We ran GGA-PBEsol on a substitutional Ag impurity at the Ti site in L12 titanium trialuminide (1 in 8) and found that its substitution energy is 1.89 eV.

We ran mBEEF on a substitutional vanadium impurity at the W site in orthorhombic tungsten monoboride (1 in 14) and found that its density of states within about 0.4 eV of the Fermi level is 0.377 states/eV per atom.

When Ga₉La₃Mg₂ (C2/m) is calculated with r²SCAN, the lattice constant a is 14.17 Å, the lattice constant b is 10.03 Å and the lattice constant c is 4.349 Å.

When RhKSe₂ (R3̄m) is calculated with PET-MAD-S 1.6 (machine-learned potential), the shear modulus (Hill average) is 32.68 GPa, the Young's modulus (Hill average) is 82.59 GPa, the elastic constant C11 is 122.4 GPa, the elastic constant C12 is 35.70 GPa, the elastic constant C13 is 35.87 GPa and the elastic constant C33 is 76.69 GPa.

When the CoNb (010) surface (Pnma) (4.0 Å film) is calculated with r2SCAN+rVV10, the density of states within about 0.2 eV of the Fermi level is 0.966 states/eV per atom.

We ran EAM (force field) on Ni₆PdFe₃ (P2₁/m) and found that its bulk modulus is 138 GPa.

We ran r²SCAN on Al substituting for Mn in β-MnO2 (P42/mnm) (1 in 8) and found that its density of states within about 0.4 eV of the Fermi level is 0.294 states/eV per atom, its spin polarisation near the Fermi level is 14.91 %, its net spin moment of the cell is 2.627 μB and its largest spin moment on one atom is 2.365 μB.

We ran HSE on Al₅As₃Sb₂ (Cm) and found that its computed band gap is 1.68 eV.

We ran GGA-PBEsol on a film, in (110) orientation, of GaZr₂Y (about 8 Å thick (on the ordered crystal's own axes), with Hf for the outermost Zr) and found that its mean distance to the nearest neighbour is 2.819 Å, its height between the outermost atoms is 7.535 Å and its distance from a replaced site to the nearest atom of the rest of the film is 2.671 Å.

We ran HISS on Ga₂InAu₄ (R3̄m) and found that its density of states within about 0.2 eV of the Fermi level is 0.323 states/eV per atom.

We ran r²SCAN on a substitutional S impurity at the C site (site 1 of 2) in GaV₄C₃ (P6₃/mmc) (5.56% S) and found that its lattice constant a is 2.945 Å, its lattice constant c is 22.52 Å, its mean distance from the doped site to its 6 nearest neighbours is 2.297 Å and its change in volume per atom is 2.271 %.

We ran GGA-PBEsol on neutral interstitial O in BiAg₁₄Au (Amm2) (32-atom cell, from the pure elements) and found that its defect formation energy is 0.35 eV.

When a neutral missing Se atom (site 3 of 3) in AgCsPSe₃ (P2₁/c) (24-atom cell, from the pure elements) is calculated with r²SCAN, the defect formation energy is 0.91 eV.

When S substituting for As in In3AlAsSb3 (Amm2) (1 in 4) is calculated with GGA-PBEsol, the computed gap between filled and empty levels is 0.000 eV.

We ran rev-vdW-DF2 on a (0001) film of Mg4PdAu2 (about 15 Å thick (on the ordered crystal's own axes), with Al for the outermost Mg) and found that its density of states within about 0.2 eV of the Fermi level is 0.311 states/eV per atom.

When a substitutional Ca impurity at the Nb site in 211 MAX phase AlNb₂C (25% Ca) is calculated with r²SCAN, the lattice constant a is 3.175 Å, the lattice constant c is 14.64 Å, the mean distance from the doped site to its 3 nearest neighbours is 2.493 Å and the change in volume per atom is 9.846 %.

When a substitutional Rh impurity at the Al site in AlTi₂N MAX phase (25% Rh) is calculated with r²SCAN, the density of states within about 0.4 eV of the Fermi level is 0.494 states/eV per atom.

We ran GGA-PBEsol on a film, in (110) orientation, of CoRuY₂ (about 7 Å thick) and found that its lattice constant a is 4.703 Å, its lattice constant b is 6.651 Å, its mean distance to the nearest neighbour is 2.800 Å and its height between the outermost atoms is 4.815 Å.

We ran GFN1-xTB (tight binding) on Cu₂AgI₂Br₂ (Cmm2) and found that its computed band gap is 0.00 eV.

We ran GGA-PBEsol on rhombohedral LaGaO3 (R-3c) and found that its energy of formation is -2.77 eV per atom.

When a sheet of Pd2GeO6 (C2/m) (1 layer) is calculated with SevenNet-0+D3(BJ) (machine-learned potential), the cleavage energy is 0.21 J/m².

When the ZrHfO (112̄0) surface (P3m1) (6.5 Å film) is calculated with r²SCAN, the surface energy is 2.07 J/m².

We ran r²SCAN on the iron diindium tetrasulfide (101) surface (I4̄2m) (14.8 Å film) and found that its electron affinity is 5.14 eV.

When a neutral H interstitial in Ba2CuZnO4 (P4/mmm) (32-atom cell) is calculated with PBEsol+DMFT, the largest lasting moment of a d shell in the paramagnet is 0.366 μB and the largest instantaneous moment of a d shell is 0.866 μB.

We ran optB86b-vdW on Ni₄Ru₈VTi₃ (I4/mmm) (remark: doubtful: it includes the strain energy of another functional's geometry) and found that its energy of formation is -0.27 eV per atom.

We ran HSE on a substitutional Co impurity at the In site in wurtzite indium mononitride (P6₃mc) (1 in 18) and found that its computed widest gap near the Fermi level is 0.747 eV, its computed gap between filled and empty levels is 0.747 eV, its net spin moment of the cell is 4 μB and its largest spin moment on one atom is 2.942 μB. As measured, undoped InN (P63mc) has a band gap of 0.7 eV (photoluminescence).

We ran HSE on AlCoNbLi (F4̄3m) and found that its shear modulus (Hill average) is 106.1 GPa, its Young's modulus (Hill average) is 261.4 GPa, its elastic constant C11 is 284.0 GPa, its elastic constant C12 is 101.2 GPa, its elastic constant C44 is 117.2 GPa and its Poisson's ratio (Hill average) is 0.231.

When Y4Ag2ZnAl (R-3m) is calculated with r²SCAN, the energy of formation is -0.38 eV per atom.

We ran HSE on the (100) surface of CaCo2SiP (I4mm) (5.7 Å film) and found that its computed band gap is 0.00 eV.

We ran HSEsol on Ti4SnN2O (Amm2) and found that its density of states within about 0.4 eV of the Fermi level is 0.387 states/eV per atom.

When FeCo3Sn4 (Im-3m) is calculated with SevenNet-0 (machine-learned potential), the energy of formation is 0.18 eV per atom.

We ran r²SCAN on a substitutional I impurity at the Te site in Zn₂Cd₂Se₃Te (C2) (1 in 4) and found that its computed widest gap near the Fermi level is 1.218 eV and its computed gap between filled and empty levels is 0.000 eV.